{"compound": "AlLaO3", "space_group": "#140", "method": "PBEsol", "total energy with respect to the Pm-3m structure [meV atom⁻¹]": -5.17}
{"compound": "ordered AlSe0.5S0.5", "system": "freestanding sheet, +2% equibiaxial in-plane strain", "method": "optB88-vdW", "lowest optical-branch frequency at the BZ center (negative for an imaginary mode) [cm^-1]": 74.42}
{"compound": "TaNb3C2N2", "space_group": "Cm", "method": "LDA", "DOS within ~0.2 eV of E_F [states/eV per atom]": 0.426}
{"compound": "Zr2PbSrO6", "space_group": "#25", "system": "+1% uniaxial deformation along [010]", "method": "PBEsol", "longest O–X distance (X = first-shell neighbor) [Å]": 2.214, "avg. transverse strain ε_T [%]": -0.271}
{"compound": "CuPt-ordered In2PAs", "space_group": "R3m", "method": "r²SCAN", "length of lattice vector a [Å]": 4.246, "cell parameter along the c axis [Å]": 20.82, "calculated density [g/cc]": 5.142, "average nearest-neighbor distance [Å]": 2.581, "shortest As–X distance (X in the first shell) [Å]": 2.620, "longest As–X distance (X = first-shell neighbor) [Å]": 2.641}
{"compound": "ordered Sr0.25Ca0.75Si2", "space_group": "#21", "system": "-2.4% uniaxial deformation along [010]", "method": "PBEsol", "remark": "doubtful", "strain energy [meV atom⁻¹]": 5.366}
{"compound": "B1 NaI", "method": "PBEsol", "electron effective mass [m0]": 0.26}
{"compound": "WVSeTe3", "space_group": "P3m1", "method": "rev-vdW-DF2", "length of lattice vector a [Å]": 3.487, "cell parameter along the c axis [Å]": 13.67, "calculated density [g/cc]": 8.034, "average nearest-neighbor distance [Å]": 2.656, "shortest Se–X distance (X in the first shell) [Å]": 2.573, "longest Se–X distance (X = first-shell neighbor) [Å]": 2.573}
{"compound": "PtPdGeSi", "space_group": "Pmn21", "system": "+2% uniaxial strain along [001]", "method": "PBEsol", "DOS within ~0.2 eV of E_F [states/eV per atom]": 0.272, "strain energy [meV atom⁻¹]": 2.859, "uniaxial stress σ (positive in tension) [GPa]": 2.849}
{"compound": "Bi2O2Se", "space_group": "I4/mmm", "system": "-1.6% biaxial strain in the (001) plane", "method": "RPBE", "calculated band gap E_g [eV]": 0.79}
{"compound": "CaCoO2", "space_group": "P4/mmm", "method": "SevenNet-l3i5 (machine-learned potential)", "atomic volume [A^3/atom]": 12.2}
{"compound": "α′-Ag3In", "space_group": "Pm-3m", "system": "at 10 GPa", "expt.": "Ag3In (Pm-3m) at ambient pressure: volume 17.79 Å³/atom (diffraction)", "method": "CHGNet 0.3.0 (machine-learned potential)", "atomic volume [A^3/atom]": 17.4}
{"compound": "NbF5", "space_group": "#87", "system": "using the BiF5 cell parameters", "method": "PBE+D3(BJ)", "elastic stiffness c33 [GPa]": 122.4, "elastic stiffness c44 [GPa]": 12.75, "Hill-averaged Poisson ratio": 0.128}
{"compound": "Hg2PI", "space_group": "#160", "system": "-2.4% uniaxial deformation along [11-20]", "method": "PBE+D3(BJ)", "strain energy [meV atom⁻¹]": 1.786, "uniaxial stress σ (positive in tension) [GPa]": -0.856}
{"compound": "Zn3Ca2O5", "space_group": "#160", "method": "MACE-MPA-0 (machine-learned potential)", "atomic volume [A^3/atom]": 14.6}
{"compound": "ordered Ga0.2Al0.8P", "space_group": "#119", "system": "+1% biaxial strain in (001), no Poisson relaxation", "method": "HSE06", "calculated minimum direct band gap [eV]": 2.381}